Simulation summary

vacancy-ordered double perovskite caesium hafnium iodide, (110) biaxial strain, ε = +2%
functional: DFT (PBE)
volume: 50 Å3/atom
lab value: unstrained Cs2HfI6 (Fm-3m): volume 43.46 Å³/atom (diffraction)